According to PET-OMAD-S (machine-learned potential), the (001) surface of WMo2Si6 in C222 (6.5 Å film) has a surface energy of 1.96 J/m2.

As measured, bulk GeO2 (hexagonal, quartz type, P3121) has a band gap of 6.6 eV. At the HSE06 hybrid DFT level, the α-quartz GeO$_{2}$ (0001) surface (13.3 Å film) shows a calculated VBM–CBM gap of 5.18 eV.

At the GGA-PBEsol level, the O$_\text{N}$ defect (site 1 of 3) in orthorhombic ordered Zr$_{0.2}$Ti$_{0.8}$N in Immm (10% O) shows a DOS within ~0.4 eV of E$_{F}$ of 0.402 states/eV per atom.

According to PET-OMAD-S (machine-learned potential), hexagonal ordered Ta$_{0.5}$Nb$_{0.5}$N in P$\bar{6}$ has an elastic constant C$_{44}$ of 189.0 GPa and a ν$_{VRH}$ of 0.253.

At the MACE-MPA-0 (machine-learned potential) level, rhombohedral Cd$_{5}$S$_{2}$Se$_{4}$Zn in R3 shows an E$_{f}$ of -0.65 eV/atom.

According to GGA-PBEsol, an isolated sheet of ordered Zr$_{0.5}$Ti$_{0.5}$Se$_{0.5}$S$_{2.5}$ (remark: doubtful) has an EA of 5.18 eV.

Experiment gives GaInO3 (P63/mmc) a volume of 11.42 Å³/atom (diffraction). According to GGA-PBE, rhombohedral GaInO$_{3}$ in R3c has a volume of 11.5 Å³/atom.

At the rev-vdW-DF2 level, an isolated sheet of trigonal Ge$_{2}$SbScSe$_{5}$ in P3m1 (2 layers) (remark: doubtful) shows a work function Φ of 4.22 eV.

According to PET-OMat-S+D3(BJ) (machine-learned potential), rhombohedral ordered In$_{0.6}$Ga$_{0.4}$As$_{0.6}$Sb$_{0.4}$ in R3m has an elastic constant C$_{44}$ of 21.64 GPa, a ν$_{VRH}$ of 0.295, a Vickers hardness (empirical model) of 3.662 GPa, a longitudinal wave speed c$_{L}$ in a polycrystal of 3.896 km/s, a shear sound speed (polycrystalline) of 2.100 km/s and a Debye temperature derived from elastic moduli of 227.8 K.

Measurements on GeSe (Pnma) find an electron affinity of 4.27 eV (ionisation energy less the band gap). At the GGA-PBE level, an isolated sheet of orthorhombic GeSe (3 layers) shows an EA of 3.59 eV.

At the GGA-PBEsol level, Zr substituting for Nb in WC-type NbN in P-6m2 (1 in 18) shows a DOS within ~0.4 eV of E$_{F}$ of 0.186 states/eV per atom.

At the GGA-PBEsol level, the Sb$_\text{Ge}$ defect (site 1 of 2) in tetragonal ordered Hf$_{0.5}$Zr$_{0.5}$GeO$_{4}$ in I$\bar{4}$ (1 in 4) shows a calculated widest band gap in the vicinity of the Fermi level of 1.842 eV and a calculated energy gap between occupied and unoccupied states of 0.000 eV.

At the r2SCAN meta-GGA level, the neutral Hf$_\text{Nb}$ defect (site 1 of 3) in triclinic ordered HfTa$_{1.5}$Nb$_{1.5}$C$_{4}$ in P1 (32-atom cell) shows a DOS within ~0.4 eV of E$_{F}$ of 0.283 states/eV per atom.

According to GGA-PBEsol, the neutral V$_\text{C}$ defect in rhombohedral C$_{2}$Zr$_{3}$ in R$\bar{3}$c (30-atom cell, C-rich) has an E$_{form}$ of 1.66 eV.

At the GGA-PBEsol level, the (10-10) surface of L11 CoPt in R-3m (6.2 Å film) shows a work function Φ of 5.43 eV.

At the rev-vdW-DF2 level, monoclinic I$_{4}$Mo$_{2}$P$_{4}$ReW in Pm shows a DOS within ~0.4 eV of E$_{F}$ of 0.567 states/eV per atom.

At the HSEsol level, the neutral Hg$_\text{Cd}$ defect in rhombohedral ordered Cd$_{0.5}$Hg$_{0.5}$S$_{0.5}$Se$_{0.5}$ in R3m (28-atom cell) shows a calculated widest band gap in the vicinity of the Fermi level of 0.576 eV and a calculated energy gap between occupied and unoccupied states of 0.576 eV.

According to HSE06@PBE, the (001) surface of GeSi4 in C2/m (8.3 Å film, hydrogen-capped) has an ionization energy of 5.44 eV.

At the GGA-PBE level, the chalcopyrite As$_{2}$GeZn (110) surface in I$\bar{4}$2d (5.9 Å film) shows a work function Φ of 4.97 eV.

Measurements on undoped CuI (F-43m) find a band gap of 2.95 eV (298 K). According to r2SCAN meta-GGA, the neutral V$_\text{Cu}$ defect in gamma-CuI in F$\bar{4}$3m (32-atom cell) has a calculated widest band gap in the vicinity of the Fermi level of 1.897 eV and a calculated energy gap between occupied and unoccupied states of 0.000 eV.

At the GGA-PBE level, a (101)-oriented film of CaFe$_{2}$P$_{2}$ (about 7 Å thick) (remark: doubtful) shows a DOS within ~0.2 eV of E$_{F}$ of 1.096 states/eV per atom.

At the PW91 level, the (110) surface of half-Heusler HfNiSn in F-43m (10.8 Å film) (remark: doubtful: it includes the strain energy of another functional's geometry) shows a surface energy of 2.04 J/m2.

At the PET-OMat-S (machine-learned potential) level, orthorhombic NTiZr in Pmn2$_{1}$ shows an E$_{f}$ of -1.28 eV/atom.

At the SCAN level, the scheelite-type AgO$_{4}$Re (001) surface (8.5 Å film) shows an ionization energy of 7.40 eV.